formula; symmetry; system; method; remark; result; observed
MoNi3; #194; -; hybrid DFT (HSE06); doubtful: it includes the strain energy of another functional's geometry; formation energy per atom 0.16 eV/atom; -
Na2PbSnCl6; R3; -; DFT (r2SCAN); -; computed Eg (direct) 3.828 eV; -
CsCaLaI6; #149; -; DFT (r2SCAN); -; formation energy per atom -1.96 eV/atom; -
VWSe2Te2; #156; -; MS-PBEl; -; total magnetic moment per atom 0.16 μB/atom; -
titanium dioxide(B); -; -0.5% uniaxial strain parallel to [010]; DFT (r2SCAN); without LO-TO splitting; ω_max(Γ) 852 1/cm; TiO2 (C2/m): highest zone-centre phonon = 857 cm⁻¹ (nanostructure, Raman spectroscopy)
TiSi2C3; #156; at 20 GPa; GLLB-SC; -; computed bandgap 2.24 eV; -
CdZn4Se4Te; #44; -; DFT (PBEsol); doubtful; "direction-averaged optical dielectric constant 8.059; direction-averaged n(0) 2.839"; -
AgInP2Se5S; #1; -; r2SCAN+D3(BJ)-ATM+SOC; -; computed bandgap 1.04 eV; -
ScAlCO; #166; -; hybrid DFT (HSE06); -; formation energy per atom -1.87 eV/atom; -
SrCaPt3Zn; #160; -; BEEF-vdW; -; lowest Γ-point phonon frequency excluding acoustic modes (imaginary reported as negative) 66.08 1/cm; -
IrAg2Cu3; #10; -; DFT (r2SCAN); -; cell volume per atom 13.8 Å³ per atom; -
Co2SbAsS2; #4; +2% uniaxial strain parallel to [001]; DFT (r2SCAN); -; "strain energy 5.367 meV atom⁻¹; σ_uniaxial (tensile > 0) 5.439 GPa"; -
Rh7Co; #225; -; DFT (r2SCAN); not the ground state; cell volume per atom 13.5 Å³ per atom; -
Pb2SeTe; #25; -; DFT (PBEsol); -; computed bandgap 0.16 eV; PbSe0.5Te0.5 (alloy, Fm-3m): band gap = 0.3 eV (300 K, optical gap)
BaSnZnSb2; #36; at 2 GPa; DFT (PBEsol); without LO-TO splitting; ω_max(Γ) 168 1/cm; -
InSbS; #11; -; DFT (PBEsol); -; "lowest Γ-point phonon frequency excluding acoustic modes (imaginary reported as negative) 40.80 1/cm; average lattice thermal conductivity at room temperature 3.192 W/m·K; mean κ_lat of the monoisotopic crystal at room temperature 3.207 W/m·K"; -
CdSiF6; #225; -; DFT (PBEsol); without LO-TO splitting; ω_max(Γ) 702 1/cm; -
Hf2SSe2Te; #156; under uniaxial strain of +1.5% in the [11-20] direction, other dimensions fixed; r2SCAN+D3(BJ); -; lowest Γ-point phonon frequency excluding acoustic modes (imaginary reported as negative) 19.43 1/cm; -
CdSnAsSb; #160; -; r2SCAN+D3(BJ); -; cell volume per atom 31.1 Å³ per atom; -
Ti3SiN2; P63/mmc; on the lattice of Ti3GeN2; optB88-vdW; -; DOS within ~0.4 eV of EF 0.435 states/eV per atom; -
Ba2ScSnO6; Fm-3m; -; PET-OMAD-S (machine-learned potential); -; "polycrystalline shear modulus in the Voigt-Reuss-Hill approximation 70.92 GPa; Young's modulus (Voigt–Reuss–Hill average) 180.7 GPa; second-order elastic constant C11 250.4 GPa; second-order elastic constant C12 74.49 GPa; second-order elastic constant C44 61.39 GPa; polycrystalline Poisson's ratio ν (Hill average) 0.274"; -
AlTi; #67; -; DFT (PBEsol); doubtful: it relaxed to a cell whose proportions differ from the given one's by over 8%; "phonon-limited in-plane resistivity ρab at room temperature 43.86 μΩ-cm; phonon-induced electrical resistivity in the c direction at room temperature 44.97 μΩ-cm; electron-phonon coupling parameter 0.758; mean free path le of conduction electrons at room temperature 3.032 nm"; "AlTi (P4/mmm): resistivity = 31 μΩ cm (295 K); AlTi (phase not stated): resistivity = 48.5 μΩ cm (fused sample)"
Ge2S2SeTe; #156; -; vdW-DF3-opt2; -; formation energy per atom -0.17 eV/atom; -
NiCuZnAl; #99; -; DFT (PBEsol); -; electrical resistivity at 300 K 6.2 μΩ-cm; -
Ca3PBr3; #221; -; PBEsol+D3(BJ)-ATM; -; "second-order elastic constant C44 18.92 GPa; polycrystalline Poisson's ratio ν (Hill average) 0.236; polycrystalline longitudinal sound velocity 4.838 km/s; polycrystalline shear wave velocity 2.843 km/s; ΘD (elastic) 313.3 K"; -
Lu4Te5S; #6; -; r2SCAN+D3(BJ); doubtful: it includes the strain energy of another functional's geometry; formation energy per atom -1.66 eV/atom; -
RhGa2; #140; -; PET-OMAD-S (machine-learned potential); -; "second-order elastic constant C44 46.05 GPa; polycrystalline Poisson's ratio ν (Hill average) 0.327"; -
Ti4ZnC2S; #187; -; r2SCAN+SOC; -; formation energy per atom -1.05 eV/atom; -
Cd2Mg3S3Se2; #44; -; evGW0@PBEsol; -; computed bandgap 3.07 eV; -
AlGa3GeO8; Cm; -; DFT (PBEsol); -; "lowest Γ-point phonon frequency excluding acoustic modes (imaginary reported as negative) 108.8 1/cm; direction-averaged optical dielectric constant 3.788; direction-averaged n(0) 1.946"; -
NiAu2CuSn2; #71; under uniaxial strain of +2.25% in the [001] direction, other dimensions fixed; PET-OMat-S (machine-learned potential); -; lowest Γ-point phonon frequency excluding acoustic modes (imaginary reported as negative) 45.16 1/cm; -
Ba4O3; #215; -; mBEEF; -; formation energy per atom -2.38 eV/atom; -